Simulation summary

According to r2SCAN, Br11 I1 Pb2 Th2 (#1) (remark: doubtful) has a m_h* (harmonic average over directions) of 0.805 m_e.
According to HSE06, Mo1 Ru2 Si1 (#123) has an electronic DOS in a window of about ±0.2 eV centered on the Fermi energy of 0.393 states/eV per atom and a ⟨v_F⟩ of 7.175 10⁵ m/s.
At the r2SCAN level, B1 Hf4 N2 (#63) shows an electronic DOS in a window of about ±0.4 eV centered on the Fermi energy of 0.333 states/eV per atom.
According to HSE06, Ga substituting for Cd (site 5 of 7) in Cd7STe6 (R3m) (1 in 21) (remark: doubtful) has a ΔE_sub of 1.12 eV.
According to PET-OMat-S (machine-learned potential), Ag3 Au1 In8 (#89) has an atomic volume of 23.4 Å3/atom.
At the HSE12s level, a neutral La antisite on the Cu site in Cu1 La3 (#44) (36 atoms per supercell) shows an electronic DOS in a window of about ±0.4 eV centered on the Fermi energy of 0.934 states/eV per atom.
According to PET-MAD-S 1.6 (machine-learned potential), Al5 Rh2 (#194) has a ΔE_f of -0.79 eV/atom.
According to BEEF-vdW, TiCrIr6 (P4/mmm) has an electronic DOS in a window of about ±0.4 eV centered on the Fermi energy of 0.744 states/eV per atom, a spin polarization P close to the Fermi level of 26.43 % and a largest local spin magnetic moment μ_spin of 1.134 μB.
At the PBEsol level, SrLa3Pd4As4 (C2/m) shows a ΔE_f of -1.20 eV/atom.
Experiment gives Cd0.5Zn0.5S0.5Se0.5 (wurtzite, P63mc) a band gap of 2.45 eV (film, 300 K, optical transmission). According to GW (G0W0@HSE06), Hg substituting for Zn (next to 4 S) in CdZnSSe (P-4m2) (1 in 8) has a computed widest DOS gap near the Fermi level E_F of 2.081 eV and a computed E_gap (HOMO-LUMO) of 2.081 eV.
According to LDA, Cr1 Mn1 Ti1 V1 (110) (#216) (8.2 Å thick film) (remark: doubtful: it includes the strain energy of another functional's geometry) has a specific surface energy of 3.05 J/m².
At the r2SCAN level, Ca2 In1 Pt2 (010) (#15) (11.3 Å thick film) shows a work function Φ of 3.36 eV.